Q: What does LDA give for an atomically thin sheet of Re1 Se1 Te1 (on the lattice of WSeTe)?
A: The density of states within about 0.2 eV of the Fermi energy is 1.099 states/eV per atom.

Q: What does PBE give for cubic Mg3 Zr1 (Pm-3m) (on the lattice of ZrCd3) (remark: without LO-TO splitting)?
A: The maximum zone-center phonon frequency (no LO-TO splitting) is 270 cm^-1.

In experiments on Cs2 I6 Pb1 Sn1 (alloy, Pnma), the band gap is 1.35 eV (film, optical absorption onset).
Task: estimate the PW91 result for tetragonal Cs2 I6 Pb1 Sn1 (P4/mmm).
Answer: theoretical smallest direct gap 0.610 eV

Q: What does PBE+D3(BJ) give for rhombohedral As1 Cl1 Ta1 (R3m) (at 2 GPa)?
A: The ΔV/V is -3.539 %.

Task: estimate the r2SCAN result for orthorhombic ordered In0.75Al0.125Ga0.125P (Amm2).
Answer: E_f -0.08 eV atom⁻¹

Task: estimate the PET-OMat-S (machine-learned potential) result for LiPd4HgAl2 (R-3m).
Answer: stiffness matrix element C44 38.62 GPa

Q: What does LDA give for In4PSb3 (Pmm2) (remark: doubtful: it includes the strain energy of another functional's geometry)?
A: The E_f is -0.10 eV atom⁻¹.

Q: What does PBE give for orthorhombic N2 O1 Ti2 (Cmc21) (+1% uniaxial strain along [100]) (remark: doubtful)?
A: The hole effective mass (harmonic mean over directions) is 1.970 mₑ.

Task: estimate the MACE-MPA-0+D3(BJ) (machine-learned potential) result for cubic Cu3 Nb1 O4 (P-43m).
Answer: wavenumber of the lowest-lying optical phonon at the Brillouin zone centre (negative if imaginary) -109.8 cm^-1

Task: estimate the PW91 result for rhombohedral Cd1 O6 Se2 Tl2 (R-3m).
Answer: conduction-band effective mass 0.85 mₑ

Task: estimate the EAM (force field) result for hexagonal Ni1 Pd1 (P-6m2).
Answer: wavenumber of the lowest-lying optical phonon at the Brillouin zone centre (negative if imaginary) 98.69 cm^-1

Q: What does PBEsol give for monoclinic Ag3 Cu3 In2 (Pm)?
A: The E_f is 0.04 eV atom⁻¹.

Task: estimate the PBE result for monoclinic Cd1 Cu1 O2 (P21/m).
Answer: density of states within about 0.2 eV of the Fermi energy 0.201 states/eV per atom

Task: estimate the PET-OMAD-S (machine-learned potential) result for monoclinic ordered Ga1.5Al0.5O3 (Cm) (-2.25% biaxial strain in the (010) plane).
Answer: elastic strain energy 12.08 meV atom⁻¹ and average in-plane stress (tensile positive) -8.399 GPa

Q: What does GFN1-xTB (tight binding) give for ZrWS2 (Pmm2) (-3% uniaxial strain along [010], other dimensions held) (remark: doubtful: it relaxed to a cell whose proportions differ from the given one's by over 8%)?
A: The theoretical electronic band gap is 0.00 eV.

Q: What does PBEsol give for an atomically thin sheet of tin(II) sulfide (remark: doubtful)?
A: The b-axis lattice constant is 4.096 Å.